Ge3Si3N8 (space group R3), Ga substituting for Si, 1 in 6 by GGA-PBE -> lattice parameter a 9.495 Å, lattice constant c 5.836 Å, doped-site bond distance d_avg, averaged over the 4 nearest neighbours 1.943 Å, ΔV_atom/V_atom 2.212 %
(010) ordered AlP0.75As0.25 surface (space group Cm), t_film = 3.9 Å by GGA-PBEsol -> E_vac − E_CBM 3.85 eV
AgAl (space group P-6m2), (11-20) surface, 10.2 Å film by MS2 -> D(E) averaged from about 0.2 eV below to about 0.2 eV above EF 0.277 states/eV per atom
Zn3Mg3S5Se (space group P3m1), P_S (site 4 of 5), P doping level: 20% by HSE03 -> calculated max. energy gap near EF 1.729 eV, calculated energy separation between the highest filled and lowest empty states 0.000 eV
(111) L12 Au3Pd surface (space group Pm-3m), t_film = 7.1 Å by GGA-PBE (remark: doubtful) -> D(E) averaged from about 0.2 eV below to about 0.2 eV above EF 0.267 states/eV per atom
Ta5ZrC6 (space group P-3m1), Sc_Ta (site 3 of 3), Sc doping level: 6.67% by GGA-PBE -> D(E) averaged from about 0.4 eV below to about 0.4 eV above EF 0.293 states/eV per atom
ScNaSTe (space group R3m) by PET-OMAD-S (machine-learned potential) -> C44 22.64 GPa, ν_VRH 0.245, polycrystalline longitudinal sound velocity 4.414 km/s, isotropic aggregate VS 2.566 km/s, Debye temperature derived from elastic moduli 295.9 K
(001) TaCuS3 surface (space group Pnma), t_film = 5.8 Å by AM05 -> ionisation energy 5.36 eV
(010) W3TaSi8 surface (space group Cmmm), t_film = 11.8 Å by GGA-PBEsol -> ⟨dNN⟩ 2.552 Å, film thickness measured between the outermost atomic centers 10.46 Å, separation of the closest pair of atoms 2.503 Å
AlCo4CuSe8 (space group F-43m) by GGA-PBE -> lattice parameter a 10.14 Å
Ga2InNi6Mn3 (space group P-3m1) by r2SCAN meta-GGA (remark: doubtful: it includes the strain energy of another functional's geometry) -> formation energy -0.32 eV per atom
2H-tin(IV) sulfide by PBE+D3(BJ) -> mean atomic volume 22.6 A^3/atom
Cu5Ca (space group P6/mmm), neutral V_Ca, simulation box of 36 atoms by GGA-PBE -> D(E) averaged from about 0.4 eV below to about 0.4 eV above EF 0.378 states/eV per atom
In2AlSb2As (space group P3m1) by SCAN -> calculated energy separation between the highest filled and lowest empty states 0.000 eV
orthorhombic lanthanum indium oxide by SevenNet-0 (machine-learned potential) -> mean atomic volume 14.5 A^3/atom [expt.: volume 13.97 Å³/atom (295 K, diffraction)]
Al5GaN6 (space group R3), C_N (site 4 of 4), C doping level: 16.7% by mBJ -> calculated max. energy gap near EF 2.149 eV, calculated energy separation between the highest filled and lowest empty states 0.899 eV
CsCl-type LaZn (space group Pm-3m), In substituting for Zn, 1 in 16 by vdW-DF2 (remark: doubtful: it includes the strain energy of another functional's geometry) -> energy of substitution 0.20 eV
Pb3C2Ge (space group P3m1) by PBEsol+D3(BJ) -> mean atomic volume 22.2 A^3/atom
AlTi2C MAX phase, neutral Al_Ti, simulation box of 32 atoms by GGA-PBE -> D(E) averaged from about 0.4 eV below to about 0.4 eV above EF 0.408 states/eV per atom
GaP (gallium(III) phosphide) (space group R-3m), (0001) face, t_film = 12.9 Å by rSCAN -> WF 4.65 eV [expt.: GaP (F-43m): work function 4.7 eV]
(010) MnP-type platinum monosilicide surface, t_film = 5.5 Å by GGA-PBEsol -> surface energy γ 1.84 J/m²
Sc3InN4 (space group Pm-3m) by r2SCAN meta-GGA -> mean atomic volume 11.7 A^3/atom
tetragonal lead titanium oxide (space group P4mm) by r2SCAN meta-GGA -> ω_max(Γ) of the simulation cell 828.3 cm-1
CuO (copper(II) oxide) (space group P42/mmc) by PBE+D3(BJ) -> D(E) averaged from about 0.2 eV below to about 0.2 eV above EF 0.559 states/eV per atom, ⟨vF⟩ 2.950 10⁵ m/s